Computed values

## 2H-Se2W (P6_3/mmc, no. 194)
rev-vdW-DF2 results
volume: 21.0 Å³/atom
expt.: volume 20.15 Å³/atom (diffraction)

## Ga2MnTi (Cmmm, no. 65), under biaxial strain of +0.75% in the (001) plane
DFT (LDA) results
density of states within about 0.2 eV of the Fermi level: 0.712 states/eV per atom
spin polarisation near the Fermi level: 6.93 %
largest spin moment on one atom: 2.262 μB

## Au2InN (P4/mmm, no. 123)
RPBE results
remark: doubtful
elastic constant C44: 2.69 GPa
Poisson's ratio (Hill average): 0.418

## CdO6Sn3Zn2 (P4mm, no. 99)
DFT (LDA) results
calculated band gap: 0.20 eV

## F3KSn (Pm-3m, no. 221)
DFT-PBEsol results
density: 3.549 g/cm³
mean distance to the nearest neighbour: 2.517 Å
lattice constant a: 4.649 Å
mean distance from the Sn site to its 6 nearest neighbours: 2.325 Å

## HfSi2Ti (Pmmm, no. 47)
SCAN results
volume: 15.9 Å³/atom

## Bh-ordered CoPt
DFT (LDA) results
magnetic moment: 1.09 μB/atom
expt.: CoPt (CuAu type, P4/mmm): saturation moment per atom 1 μB (0 K, ordered state)

## LaMoP3 (Ama2)
DFT-PBEsol results
calculated band gap: 0.00 eV

## Ge2SSe (R-3m)
PBE0 results
remark: doubtful: the step to a band edge, which was taken from another method's bands, may not hold here
calculated band gap: 0.00 eV
expt.: Ge2SSe (alloy, Pnma): band gap 1.28 eV (optical absorption)

## TiMoAl6 (P4/mmm), -1% uniaxial strain along [001]
EAM (force field) results
remark: doubtful: it relaxed to a cell whose proportions differ from the given one's by over 8%
energy relative to the unstrained cell: 0.204 meV/atom
uniaxial stress, positive in tension: -0.404 GPa

## C4NbTa3 (Pmmm, no. 47), uniaxial strain ε = +1.5% along [001]
DFT-PBE results
remark: doubtful: the k-mesh, or the interpolation on it, may be too coarse
density of states within about 0.2 eV of the Fermi level: 0.320 states/eV per atom

## hcp Y (P6_3/mmc, no. 194), pressure: 8 GPa
DFT (LDA) results
resistivity times mean free path, ρλ (in the basal plane): 10.46 10⁻¹⁶ Ω m²
resistivity times mean free path, ρλ (along c): 5.100 10⁻¹⁶ Ω m²

## S5Sn4Te3 (Cm, no. 8)
PET-OMat-S (machine-learned potential) results
remark: without LO-TO splitting
highest zone-center phonon: 274 cm-1

## AlBiGaInSb4 (Aem2, no. 39)
DFT (LDA) results
density of states within about 0.4 eV of the Fermi level: 0.271 states/eV per atom

## Al2Rh (Fm-3m, no. 225)
PET-OMat-S (machine-learned potential) results
lowest optical phonon at the zone centre (negative if imaginary): 244.7 cm⁻¹

## N3Ta2Zr (P-3m1, no. 164)
optB88-vdW results
density of states within about 0.2 eV of the Fermi level: 0.373 states/eV per atom